Simulation summary

compound, symmetry, system, functional, result, expt.
Pt1 W1 Zr6, "I4/mmm, no. 139", -0.8% axial strain in the [110] direction, DFT (PBEsol), "density of states within about 0.2 eV of the Fermi level 1.082 states/eV per atom; energy relative to the unstrained cell 0.555 meV/atom; uniaxial stress, positive in tension -1.115 GPa", -
ordered SbN2Se0.5S1.5, "Cm, no. 8", -, r²SCAN+D3(BJ), mean distance from Se to its 3 nearest neighbours 2.745 Å; mean distance from S to its 3 nearest neighbours 2.636 Å, -
Li4 N6 Si1 Sn1 Sr3, "Cm, no. 8", -, DFT (PBEsol), elastic Debye temperature 455.7 K, -
15R-zinc(II) sulfide, -, "(0001) biaxial strain, ε = +0.8%", PET-OMAD-S (machine-learned potential), volume 19.4 Å³/atom, "unstrained ZnS (15-layer polytype, R3m): volume 19.85 Å³/atom (diffraction)"
Al4 N3 P1, "P3m1, no. 156", P = 3 GPa, HSE06 hybrid DFT, calculated band gap 0.00 eV, -
Ca2 Mg1 N1 P1, "P4/mmm, no. 123", -, r2SCAN meta-GGA, volume 18.6 Å³/atom, -
Nb8 Ni3 Ru1, "C2/m, no. 12", "(001) biaxial strain, ε = -3%", DFT (PBEsol), volume 15.0 Å³/atom, -
Bi1 In1 O8 V2, "I-4m2, no. 119", -, HSE06 hybrid DFT, volume 13.2 Å³/atom, -